NiNbO4(001) surface in P2/c, 7.5 Å film / DFT (PBEsol) / ionisation energy 6.98 eV
B1 ZnO / GW (G₀W₀@PBEsol) / calculated energy gap 2.09 eV [measured: ZnO (P63mc): band gap 3.37 eV (powder, 10 K, photoluminescence)]
ordered LuTa0.5Nb0.5O4 in P2 / hybrid DFT (HSE06) / calculated energy gap 5.08 eV
CoNiGe2 in Pmc2_1 / DFT (LDA) / DOS near EF (about ±0.4 eV) 0.392 states/eV per atom
In2O3 in P2_1/m / DFT (r2SCAN) / formation energy from the elements -1.75 eV per atom [measured: In2O3 (C-M2O3 type, Ia-3): formation enthalpy -926 kJ/mol (298 K)]
TiSiO4 in Cmmm / SevenNet-0 (machine-learned potential) / minimum optical phonon frequency ω_min at the Γ point (imaginary modes negative) 163.3 cm-1
Ga2AlP2As(010) surface in Imm2, 7.8 Å film / DFT (r2SCAN) / calculated energy gap 1.41 eV
ordered Ge1.5Si1.5N4 in P-6, C-for-N substitution (next to 3 Ge), 1 in 16 / DFT (PBEsol) / energy of substitution 2.80 eV
SnS2, 2D form / DFT (r2SCAN) / ionisation energy 7.13 eV
CoFe(110) surface in Cmme, 9.1 Å film / DFT (PBEsol) / total magnetic moment per atom 2.10 μB per atom
W3GeSi5 in Fmm2, (010) surface, 20.7 Å film / DFT (PBEsol) / work function φ 4.31 eV
WP2 in C2/m / DFT (PBEsol) / unit-cell parameter a 8.457 Å / unit-cell edge length b 3.148 Å / cell parameter along the c axis 7.446 Å / ρ_calc 9.437 g/cm^3 / average distance from each atom to its closest neighbor 2.378 Å / cell angle beta (conventional cell) 119.2 ° [measured: a = 8.49, b = 3.162, c = 7.456 Å (alpha, monoclinic OsGe2-type, single crystal, single-crystal X-ray diffraction, on the paper's own axes), density 9.3 g/cm³ (α)]
SnO2, (010) film, about 12 Å thick, with Se for the outermost O / DFT (PBE) / DOS near EF (about ±0.2 eV) 0.084 states/eV per atom
ordered In0.75Ga0.25Se0.5S0.5 in P3m1, neutral missing Se atom (site 2 of 2), 32-atom cell / PBE+D3(BJ) / mean radial displacement of the defect's first coordination shell (positive outward) -0.261 Å / max. displacement of host atoms 0.272 Å
Ge2PbC3 in P3m1, neutral Cu interstitial, 24-atom cell, from the pure elements / TPSS (remark: doubtful: it includes the strain energy of another functional's geometry) / energy of formation 3.44 eV
Cd2TiSnO6 in R3 / DFT (LDA) / harmonic average of the effective mass of holes over crystal directions 1.219 mₑ / mixing energy relative to CdSnO3 and CdTiO3 in the R-3 structure 27.60 meV per atom